First-principles data

SevenNet-l3i5 (machine-learned potential) gives MnTe in P63/mmc (remark: not the ground state) a volume of 22.8 Å³ per atom. In experiments on MnTe (Fm-3m), the volume is 26.73 Å³/atom (diffraction).